Calculated properties

Ca₃YIn₁₂ [P4/mmm] was studied in r2SCAN, where its volume equals 25.3 Å³/atom. Within r2SCAN, La₃YIn₄ [P4/mmm] is found to have a volume of 29.8 Å³/atom. Within r2SCAN, LaIn [Pmma] is found to have a volume of 30.1 Å³/atom. AgSiF5 [C2/c] was studied in r2SCAN, where its volume equals 13.9 Å³/atom. Mn₉Fe₄Ga₁₁ [Cmmm] was studied in r2SCAN, where its volume equals 14.0 Å³/atom. Within r2SCAN, MgAu₈Zn₂ [C2/m] is found to have a volume of 16.8 Å³/atom. C₂H₈FN₄O₄P [Cc] was studied in r2SCAN+rVV10, where its volume equals 9.0 Å³/atom. As measured, it has a volume of 9.40 Å³/atom (120 K, diffraction). Y₂Cu₂O₂TeS [P4mm] was studied in r2SCAN, where its volume equals 16.9 Å³/atom. Within r2SCAN+rVV10, Y₂Se [P-3m1] is found to have a volume of 27.7 Å³/atom. Within r2SCAN, Sc₁₂Ni₆Ga [Im-3] is found to have a volume of 18.9 Å³/atom. KNi3(PO4)(P2O7) [P21/c] was studied in r2SCAN+U, where its volume equals 11.2 Å³/atom. As measured, KNi3(PO4)(P2O7) (P21/c) has a volume of 11.23 Å³/atom (296 K, diffraction). Within r2SCAN, La₂NiSnN [P2₁/m] is found to have a volume of 22.9 Å³/atom. ZnCr2O7 [P21] was studied in r2SCAN, where its volume equals 16.3 Å³/atom. NiPd₂ [Pnma] was studied in r2SCAN, where its volume equals 13.8 Å³/atom. Cs₃Eu₂Cl₇ [I4/mmm] was studied in r2SCAN+rVV10, where its volume equals 36.3 Å³/atom. Within r2SCAN, BaPtAuSn₂ [P4/nmm] is found to have a volume of 25.1 Å³/atom. Within r2SCAN, HfFeB4 [Cmmm] is found to have a volume of 8.6 Å³/atom. CoIrF₆ [R-3] was studied in r2SCAN+U, where its volume equals 12.4 Å³/atom. Ni₃AuZn₂ [P4/mmm] was studied in r2SCAN, where its volume equals 12.3 Å³/atom. NaMnPO4 [Cmcm] was studied in r2SCAN+U, where its volume equals 11.4 Å³/atom. Experimentally, NaMnPO4 (Pnma) has a volume of 11.46 Å³/atom (diffraction). Within r2SCAN+U, Tl₂Mn₃F₈ [C2/m] is found to have a volume of 17.7 Å³/atom. C₁₆H₈N₂ [P-1] was studied in r2SCAN+rVV10, where its volume equals 10.0 Å³/atom. When C16H8N2 (P-1) is measured, the volume is 10.40 Å³/atom (293 K, diffraction). Within r2SCAN+U, SrCr₁₀O₁₅ [Cmce] is found to have a volume of 10.5 Å³/atom. Experimentally, it has a volume of 10.18 Å³/atom (diffraction). Al2SnO4F2 [Pnma] was studied in r2SCAN, where its volume equals 11.2 Å³/atom. Within r2SCAN+rVV10, C₁₆H₁₄N₂NiO₅ [P-1] is found to have a volume of 9.2 Å³/atom. Fe₂RuSi [Pmmm] was studied in r2SCAN, where its volume equals 12.1 Å³/atom. Within r2SCAN, GdPdSbO6 [P312] is found to have a volume of 12.9 Å³/atom. Within r2SCAN, Ti4Nb2Bi [C2] is found to have a volume of 18.6 Å³/atom. K₆MgH₈ [Fm-3m] was studied in r2SCAN, where its volume equals 21.0 Å³/atom. Within r2SCAN, Ta₆MnFe₅ [Immm] is found to have a volume of 14.3 Å³/atom. KTlBaF₆ [P-31c] was studied in r2SCAN, where its volume equals 20.1 Å³/atom. Ba₃Fe₂GaO₉ [P-3m1] was studied in r2SCAN+U, where its volume equals 12.4 Å³/atom.